First-principles data

1. tetragonal FePd7 intermetallic [I4/mmm]: r2SCAN magnetization M 0.72 Bohr magnetons per atom
2. cubic ZrNi4In intermetallic [F-43m], (100) surface: RPBE O adsorption energy (RPBE) -0.78 eV
3. rhombohedral cobalt nickel arsenide (CoNi3As8) [R-3], (10-11) surface: the study of adsorption in HSE06 (starting from r²SCAN's structures) (remark: on one of two sides that nearly tie) E_ads(Cl) from HSE06 -0.65 eV
4. tetragonal KNaSr3Ir8Si8 [I4mm]: r²SCAN+rVV10 enthalpy of formation -0.81 eV per atom
5. Ba2SrO3 [Immm], put: acceptor, on: cation, density: 19, kelvin: 700, level: hse06-edges: py-sc-fermi, on r²SCAN's energies with HSE06's band edges log10 valence-band hole density (cm⁻³, T = 700 K) 17.1, Fermi level relative to the VBM at 700 K 0.52 eV
6. rhombohedral ordered Ga0.5Al0.5S [R3m]: r²SCAN+rVV10 theoretical density 3.09 g/cm^3, energy above the lowest-energy combination of other phases 78 meV/atom, cohesive energy 4.14 eV per atom
7. monoclinic CsSbS2 [C2/c]: r²SCAN+rVV10 average volume per atom 35.5 Å³ per atom; vs observed: CsSbS2 (P21/c): volume = 32.64 Å³/atom (diffraction)
8. PbSnP4N8 [R3m], (01-12) surface: r²SCAN+rVV10 (remark: may be polar) surface energy per unit area 1.48 J m⁻²
9. tetragonal vanadium carbide (VC) [P4/mmm]: r2SCAN computed bandgap energy 0.00 eV; vs observed: VC (NaCl type, Fm-3m): band gap = 0 eV (a metal, no gap)
10. orthorhombic Li2Cu2SiTe3Se [Pmn21]: r2SCAN magnetization M 0.00 Bohr magnetons per atom
11. trigonal Al7P5Se3 [P3m1]: DD-r²SCANH with spin-orbit coupling computed bandgap energy 2.89 eV
12. GaAl2N3 [Cmc21]: r²SCAN+rVV10 theoretical density 4.29 g/cm^3, energy above the lowest-energy combination of other phases 2 meV/atom, cohesive energy 5.51 eV per atom
13. tetragonal Ir2HfIn intermetallic [I4/mmm], (110) surface: r2SCAN vacuum work function 4.12 eV
14. rhombohedral lanthanum scandium oxide (La3ScO6) [R-3]: HSE06 computed smallest direct band-gap energy E_g,dir 5.63 eV, theoretical density 5.64 g/cm^3, energy above the lowest-energy combination of other phases 32 meV/atom
15. c-BAs, (110) surface: r²SCAN+rVV10 surface energy per unit area 1.81 J m⁻²
16. monoclinic tin tantalum oxide (Sn3Ta5O15) [Pc]: r2SCAN bulk modulus B_0 141 GPa
17. In4SnSe2S6 [Cm]: r2SCAN enthalpy of formation -0.66 eV per atom
18. hexagonal rhenium platinum nitride (Re2Pt2N) [P63/mmc]: r2SCAN shear modulus of elasticity 119 GPa, E-modulus 320 GPa
19. tetragonal Ba4PbAcIn2O10 [P4/mmm]: PBEsol theoretical density 7.31 g/cm^3, energy above the lowest-energy combination of other phases 52 meV/atom, density of states at the Fermi energy 0.06 per eV per atom
20. cubic NbMn intermetallic [Pm-3m]: r2SCAN enthalpy of formation 0.02 eV per atom
21. monoclinic indium aluminum arsenide (InAl2As3) [Cc]: r²SCAN+rVV10 theoretical density 4.48 g/cm^3, energy above the lowest-energy combination of other phases 3 meV/atom, cohesive energy 3.74 eV per atom
22. triclinic SrLa2Sb5Se4S8 [P1]: r2SCAN enthalpy of formation -0.99 eV per atom
23. Mn3Co8Si5 [Pm-3m]: r2SCAN theoretical density 7.46 g/cm^3, energy above the lowest-energy combination of other phases 5 meV/atom, cohesive energy 4.91 eV per atom, density of states at the Fermi energy 0.19 per eV per atom
24. TlW2O6 [Cmmm], (010) surface: r2SCAN surface energy per unit area 0.18 J m⁻²